Calculated properties

formula	symmetry	lab value	method	largest spin moment within a sphere [μB]
O'3-sodium nickel dioxide	C2/m	ordered moment 1 μB (monoclinic Jahn-Teller distorted layered structure, powder, for Ni, neutron diffraction)	r2SCAN+U	0.99